We ran HSE06+D3(BJ) on Hf₂TiSe₅S (Cm) (remark: doubtful: it includes the strain energy of another functional's geometry) and found that its ΔE_mix vs. C2/m Hf₂TiS₆ and C2/m Hf₂TiSe₆ is 7.940 meV per atom.
We ran HSE06 on Pd2AuIn (P4/mmm) (remark: without LO-TO splitting) and found that its highest phonon wavenumber at q = 0 (without LO–TO splitting) is 179 cm⁻¹.
We ran BEEF-vdW on RbKAuP (P2₁/m) and found that its mean atomic volume is 31.6 Å³ per atom.
When Sc₄La₃BiO₁₂ (P1) ((001) biaxial strain, ε = -2%) is calculated with HSE06, the calculated bandgap energy is 4.61 eV.
When MnNbPt₂ (P4/mmm) is calculated with r²SCAN, the density of states N(E) averaged over approximately EF ± 0.2 eV is 0.325 states/eV per atom, the average Fermi velocity is 4.733 10⁵ m/s, the spin polarisation near the Fermi level is -56.79 % and the largest local magnetic moment (spin contribution) is 3.357 Bohr magnetons.
When SnZn3SSe3 (P3m1) is calculated with HSE06 (remark: without LO-TO splitting), the highest phonon wavenumber at q = 0 (without LO–TO splitting) is 271 cm⁻¹.
We ran rVV10 on NbPtS₃Se (P3m1) and found that its bulk modulus B0 is 48 GPa.
In experiments on AgInTe2 (I-42d), the longitudinal speed of sound is 3.12 km/s (at room temperature, by ultrasonic pulse-echo, on a polycrystal), the transverse speed of sound is 1.5 km/s (at room temperature, by ultrasonic pulse-echo, on a polycrystal) and the Debye temperature is 155.9 K (extrapolated to 0 K). When AgInTe₂ (P4̄m2) is calculated with r²SCAN, the second-order elastic constant C33 is 54.04 GPa, the second-order elastic constant C44 is 19.52 GPa, the ν (Hill average) is 0.349, the polycrystalline longitudinal sound velocity is 3.237 km s⁻¹, the transverse sound velocity vt of the polycrystalline aggregate is 1.558 km s⁻¹ and the θD from the mean sound velocity is 161.0 K.
When MgHg₃Te₄ (P4̄3m) is calculated with M06-SX, the mean atomic volume is 34.9 Å³ per atom.
When Ca₂Cu₃Sb (R3̄m) is calculated with HSE06 (remark: doubtful: it includes the strain energy of another functional's geometry), the enthalpy of formation is -0.25 eV atom⁻¹.
We ran PET-OMAD-S+D3(BJ) (machine-learned potential) on LiYSe₂ (P3̄m1) and found that its lowest zone-center optical phonon frequency (negative if imaginary) is 128.7 cm⁻¹.
We ran PBEsol on Hf₂GaN (R3m) (at 10 GPa) and found that its mean atomic volume is 14.4 Å³ per atom.
When In₂SbTe (P4/mmm) is calculated with TM, the density of states N(E) averaged over approximately EF ± 0.2 eV is 0.316 states/eV per atom, the average Fermi velocity is 10.04 10⁵ m/s, the directionally averaged bare plasma frequency is 5.925 eV, the intraband plasma frequency ωp (E ∥ ab) is 5.938 eV, the intraband plasma energy for polarisation parallel to the c axis is 5.899 eV and the ρ0λ averaged over transport directions is 16.02 10⁻¹⁶ Ω m².
When La₃SnO (Pm3̄m) ((001) biaxial strain, ε = -1.6%) is calculated with SevenNet-0 (machine-learned potential), the elastic strain energy is 3.691 meV per atom and the mean in-plane stress (negative in compression) is -1.490 GPa.
When Mn₄Pd₄Ge (I4/mmm) is calculated with PET-OMat-S (machine-learned potential) (remark: not the ground state), the enthalpy of formation is -0.14 eV atom⁻¹.
When MnCo₂Sn₃ (Cmmm) ((100) biaxial strain, ε = +1%) is calculated with r²SCAN, the density of states N(E) averaged over approximately EF ± 0.2 eV is 0.618 states/eV per atom, the spin polarisation near the Fermi level is -16.35 % and the largest local magnetic moment (spin contribution) is 3.578 Bohr magnetons.